Simulation summary

Formula & Symmetry & Functional & Remark & Energy of formation [eV per atom] & observed \\
\hline
In3Ga2BP6 & P3m1 & SG4 & - & -0.05 & - \\
CsInCuSe2 & Cmme, no. 67 & LDA+SOC & - & -0.42 & - \\
Pb3SiO & Pm-3m, no. 221 & revTPSS & - & -0.06 & - \\
InGa3SbAs3 & P3m1, no. 156 & HSE06 hybrid DFT & doubtful: it includes the strain energy of another functional's geometry & -0.35 & - \\
Pb2NiWO6 & C2/m & DFT (PBEsol) & - & -1.53 & - \\
Sb2TeSeS & C2/m, no. 12 & r2SCAN+D3(BJ) & doubtful: it includes the strain energy of another functional's geometry & -0.25 & - \\
CuGa4MnSe8 & R3m, no. 160 & SOGGA11 & doubtful: it includes the strain energy of another functional's geometry & -0.37 & - \\
CrPSe3 & C2/m, no. 12 & rev-vdW-DF2 & - & -0.23 & - \\
scandium phosphide (ScP) & P-6m2, no. 187 & RPA@r2SCAN & - & -1.29 & ScP (Fm-3m): formation enthalpy = -343 kJ/mol, or -1.78 eV/atom (298 K, Knudsen effusion at 1767-2209 K) \\
Cd5ZnSe4Te2 & P3m1 & DFT (PBEsol) & - & -0.48 & - \\
BeFe2Si & P4/mmm, no. 123 & RPA@PBEsol & doubtful: it includes the strain energy of another functional's geometry & -0.20 & - \\
InGaAl5N7 & R3m, no. 160 & r2SCAN+SOC & doubtful: it includes the strain energy of another functional's geometry & -1.19 & - \\
Al4Se4BrClI2 & P1 & LAK & doubtful: it includes the strain energy of another functional's geometry & -1.11 & - \\
Mg3Ga2O6 & R3m, no. 160 & r2SCAN meta-GGA & - & -2.48 & - \\
Mo3Pt2Cu3 & R32, no. 155 & r2SCAN-L & doubtful: it includes the strain energy of another functional's geometry & 0.12 & - \\
PrAlH6 & R-3m, no. 166 & r2SCAN meta-GGA & - & -0.44 & - \\
Ir4Al5Ge & Cmmm, no. 65 & rMS-RPBEl & - & -0.60 & - \\
Ti2GaC & R3m, no. 160 & N12 & doubtful: it includes the strain energy of another functional's geometry & -0.78 & - \\
VRuGa & P63/mmc, no. 194 & HSE06 hybrid DFT & - & -0.39 & - \\
CoPtPd6Si8 & Pm, no. 6 & DFT-LDA & doubtful: it includes the strain energy of another functional's geometry & -0.64 & - \\
Co2Mg3 & P-3m1, no. 164 & HSE06 hybrid DFT & doubtful: it includes the strain energy of another functional's geometry & 0.20 & - \\
Fe3Co4Ga & P4/mmm & r2SCAN meta-GGA & - & -0.25 & - \\
IrCoSi & P4/nmm & HSE06 hybrid DFT & doubtful: it includes the strain energy of another functional's geometry & -0.28 & - \\
WCr3P6Sb2 & Cm, no. 8 & SevenNet-l3i5 (machine-learned potential) & - & -0.19 & - \\
Nb3PtO8 & Cm, no. 8 & r2SCAN meta-GGA & - & -2.29 & - \\
AgRhSe2 & R-3m, no. 166 & MACE-MPA-0 (machine-learned potential) & - & -0.23 & - \\
IrRh3 & Pm-3m, no. 221 & r2SCAN meta-GGA & - & -0.01 & - \\
V3GaN & Cmcm, no. 63 & DFT (PBEsol) & - & -0.80 & - \\
Sc2TiInO6 & R3, no. 146 & DFT-LDA & doubtful: it includes the strain energy of another functional's geometry & -3.16 & - \\
NiPtCuAl3 & Pmm2, no. 25 & WC & doubtful: it includes the strain energy of another functional's geometry & -0.27 & - \\
Nb2WReS8 & Pm & SG4 & doubtful: it includes the strain energy of another functional's geometry & -0.96 & - \\
TiMoFe2As4 & Pm, no. 6 & PET-OMat-S (machine-learned potential) & - & -0.32 & - \\